We ran MACE-MPA-0+D3(BJ) (machine-learned potential) on rhombohedral tetraaluminium tricarbide (biaxial ε∥ = +1.5%, (11-20) plane) and found that its mean atomic volume is 11.6 A^3/atom. When unstrained Al4C3 (R-3m) is measured, the volume is 11.42 Å³/atom (diffraction).

When aluminium antimonide (AlSb) (-1.6% strain applied along the [110] axis) is calculated with r²SCAN+rVV10, the calculated direct gap Eg,dir is 2.002 eV. Experiment gives unstrained AlSb (zincblende, F-43m) a smallest direct gap of 2.22 eV.

When Hf3ZrCN3 (Pmm2, #25) is calculated with PET-MAD-S 1.6 (machine-learned potential) (remark: without LO-TO splitting), the highest-frequency Γ mode without LO–TO splitting is 586 cm-1.

When lithium calcium orthosilicate (Li2CaSiO4) (P3121, #152) (+1.2% strain applied along the [0001] axis) is calculated with rigid-ion Morse (force field), the mean atomic volume is 11.1 A^3/atom. In experiments on unstrained Li2CaSiO4 (I-42m), the volume is 10.33 Å³/atom (diffraction).

We ran r²SCAN on NbMoS3Se (P3m1) and found that its density of electronic states g(E) within roughly 0.2 eV on either side of the Fermi level is 0.443 states/eV per atom.

We ran r²SCAN on Mg4GeSiO8 (P3m1, #156) and found that its enthalpy of formation is -2.80 eV/atom.

We ran HSE on Si2GeO6 (C2) and found that its calculated direct gap Eg,dir is 6.657 eV.

We ran GFN1-xTB (tight binding) on titanium(III) nitride (TiN) (biaxial ε∥ = -1.5%, (001) plane) and found that its E_strain is 4.476 meV per atom and its mean in-plane stress σ∥ (positive = tensile) is -6.151 GPa.